Calculated properties

orthorhombic TaZrCo4Si4 (Cmmm, no. 65) ((001) plane strained biaxially by -0.8%) was studied in HSE06, where its volume equals 12.5 Å³ per atom.
rocksalt tantalum(IV) carbide ((110) plane strained biaxially by -1.5%) was studied in MS-PBEl, where its volume equals 10.9 Å³ per atom. Measurements on unstrained TaC (Fm-3m) find a volume of 11.04 Å³/atom (diffraction).
Within HSE06, orthorhombic NiCu3La6 (Amm2, no. 38) (+1% [010] uniaxial strain) is found to have a volume of 27.4 Å³ per atom.
Within HSE06, tetragonal NiPdGe (P4/nmm, no. 129) ((110) plane strained biaxially by -1.5%) is found to have a volume of 13.2 Å³ per atom.
WC-type ruthenium monoboride ((10-10) plane strained biaxially by +2%) was studied in r2SCAN, where its volume equals 10.3 Å³ per atom.
Within PET-OMat-S (machine-learned potential), orthorhombic Zn3Pt3ZrHf2 (Amm2, no. 38) is found to have a volume of 17.4 Å³ per atom.
monoclinic In3BN2P2 (Pm, no. 6) was studied in r2SCAN, where its volume equals 16.8 Å³ per atom.
Within PBEsol, Pt3Ge (I4/mcm) is found to have a volume of 15.0 Å³ per atom.
Within vdW-DF3-opt2, rhombohedral Hf2B (R-3m, no. 166) is found to have a volume of 16.0 Å³ per atom.
Ag2GeTe3 (Imm2) was studied in HSE06, where its volume equals 31.6 Å³ per atom.
Within HSE06, cubic Pt3V (Pm-3m, no. 221) is found to have a volume of 14.9 Å³ per atom. In experiments on it, the volume is 14.59 Å³/atom (diffraction).
rhombohedral In2LaNaCl6 (R3, no. 146) was studied in PET-OMAD-S (machine-learned potential), where its volume equals 30.9 Å³ per atom.